1. Li₂CoCl₄ (Cmmm), uniaxially strained by +1.6% along [100], zero transverse strain: PBE net magnetization 0.4 μB per atom; vs experimental value: unstrained Li2CoCl4 (Cmmm): saturation moment per atom 0.34 μB (powder, in a saturating field, 2.5 K, SQUID magnetisation at 70 kOe)
2. NiFe (P6̄m2), uniaxially strained by -2.4% along [11̄00], zero transverse strain: PBEsol net magnetization 1.5 μB per atom; vs experimental value: unstrained Fe0.5Ni0.5 (alloy, Fm-3m): saturation moment per atom 1.65 μB (magnetisation)
3. FePt₂Ni₅ (P4/mmm), -1.5% biaxial strain parallel to (001): LDA net magnetization 0.8 μB per atom
4. Cd4Co6MoO16 (Fmm2): PBE+U net magnetization 0.0 μB per atom
5. HfWTi₂O₈ (Pmmm): PBEsol net magnetization 0.1 μB per atom
6. Rb₄V₂O₅ (P2₁/c): PBE+U net magnetization 0.0 μB per atom
7. CoRh₃ (Cmmm), cell parameters taken from CoCu₃: PBEsol net magnetization 0.5 μB per atom
8. Mn₉InGa₂ (P6̄2m), +1% biaxial strain parallel to (0001): PBEsol (remark: doubtful) net magnetization 0.3 μB per atom